Cu₃ClI₂ (Imm2)
functional: DFT-PBEsol
remark: doubtful
mean electronic relative permittivity: 6.449
long-wavelength refractive index (mean over directions): 2.539

TlBr₂I (P6₃/mmc)
functional: DFT-PBEsol
mean electronic relative permittivity: 3.990
long-wavelength refractive index (mean over directions): 1.998

NaMgSb (P4/nmm)
functional: DFT-PBEsol
remark: doubtful
mean electronic relative permittivity: 9.444
long-wavelength refractive index (mean over directions): 3.073

ordered In₀.₅Al₀.₅Cl₃ (C2)
functional: EV93
mean electronic relative permittivity: 2.930
onset of strong absorption (10 per μm): 4.670 eV
reflectance at 589 nm: 9.036 %
refractive index at 589 nm: 1.860
extinction coefficient at 589 nm: 0.000
refractive index at 193 nm: 2.259

PbHg₃S₂Se₂ (Fmm2)
functional: DFT-PBEsol
remark: doubtful
mean electronic relative permittivity: 9.719
long-wavelength refractive index (mean over directions): 3.118

PbFCl-type lanthanum fluorosulfide
functional: DFT-PBEsol
remark: doubtful
mean electronic relative permittivity: 5.804
long-wavelength refractive index (mean over directions): 2.409
measured: refractive index = 2.06 (tetragonal, PbFCl type, least principal value, immersion)

LiHSe (Pmc21)
functional: DFT-PBEsol
mean electronic relative permittivity: 3.659
long-wavelength refractive index (mean over directions): 1.913

Cs₂NaCoC₆N₆ (Fm-3m)
functional: AK13
mean electronic relative permittivity: 2.230
long-wavelength refractive index (mean over directions): 1.493
birefringence (extraordinary less ordinary index): 0.000

cesium auride (CsAu) (Pm-3m), under an applied pressure of 4 GPa
functional: DFT-PBEsol
remark: doubtful
mean electronic relative permittivity: 8.142
long-wavelength refractive index (mean over directions): 2.853

Sr₃In₂O₅Se (P4/mmm)
functional: DFT-PBEsol
remark: doubtful
mean electronic relative permittivity: 5.176
long-wavelength refractive index (mean over directions): 2.275

MgZn2O3 (I-4m2), +2% biaxial strain in the (110) plane
functional: DFT-PBEsol
remark: doubtful
mean electronic relative permittivity: 4.253
long-wavelength refractive index (mean over directions): 2.062

zinc-blende aluminum arsenide
functional: DFT-PBEsol
mean electronic relative permittivity: 9.547
long-wavelength refractive index (mean over directions): 3.090
birefringence (extraordinary less ordinary index): 0.000
measured: electronic permittivity = 8.16, refractive index = 3 (zincblende, at 900 nm, approximate)

Sr₂MgBr₆ (C2/m)
functional: SOGGA
mean electronic relative permittivity: 3.717
long-wavelength refractive index (mean over directions): 1.928

Na2Nb2Se3Te (P3m1)
functional: DFT-PBEsol
remark: doubtful
mean electronic relative permittivity: 12.90
long-wavelength refractive index (mean over directions): 3.591

C₆H₆N₂OSe₂ (P2₁)
functional: AK13
mean electronic relative permittivity: 3.294
long-wavelength refractive index (mean over directions): 1.815

TiSiC₂ (P6₃mc), same cell size and shape as HfSiC₂
functional: DFT-PBEsol
remark: doubtful
mean electronic relative permittivity: 13.17
long-wavelength refractive index (mean over directions): 3.628